DFT results

compound	symmetry	system	theory	remark	result	experimental value
Zn7S2Se2Te3	C2/m	lattice parameters set to Sn7S2Se2Te3 values	HSE06	-	computed smallest direct gap 0.542 eV	-
LaSnO	P4/nmm	-	r2SCAN	-	volume 23.5 Å³/atom	-
CsRb2KS2	P-4m2	-	rev-vdW-DF2	-	volume 38.7 Å³/atom	-
Ba3Sr3P3ICl2	Cm	-	PBEsol	-	shear modulus (Hill average) 17.18 GPa; Young's modulus (Hill average) 43.47 GPa; highest zone-centre vibration of the computed cell 246.7 cm⁻¹; energy of mixing from BaSrPCl and BaSrPI in the R3m structure 14.87 meV/atom; Poisson's ratio (Hill average) 0.265; longitudinal speed of sound in a polycrystal 3.649 km/s	-
CuAu-ordered CuAlSe2	P-4m2	-1.6% uniaxial strain along [110]	HSE06+D3	doubtful: the cell may not be fully relaxed	computed band gap 2.16 eV	unstrained CuAlSe2 (I-42d): band gap 2.5 eV (optical absorption and thermoreflectance)
Si2CSn	Fmm2	-	PBEsol	-	shear modulus (Hill average) 52.37 GPa; Young's modulus (Hill average) 133.8 GPa; Poisson's ratio (Hill average) 0.277; longitudinal speed of sound in a polycrystal 6.367 km/s; transverse speed of sound in a polycrystal 3.534 km/s; elastic Debye temperature 443.1 K	-
SnGeSi2O8	C2/m	-	PBEsol	-	transverse speed of sound in a polycrystal 5.105 km/s; elastic Debye temperature 804.0 K	-
SnPb3SSe3	Pmm2	-	PBEsol	-	bulk modulus 51 GPa	-
Ga4Al2Sb5As	C222	-	HISS	-	density of states within about 0.4 eV of the Fermi level 0.294 states/eV per atom	-
ReFeB2	Amm2	-	PBEsol+SOC	-	net magnetic moment 0.39 μB/atom	-
wolframite-type ScTaO4	P2/c	+2% uniaxial strain along [100]	AM05	-	mean electronic relative permittivity 5.121; long-wavelength refractive index (mean over directions) 2.263	-
Al2PN	P4/mmm	-	HSE06	-	computed band gap 0.00 eV	-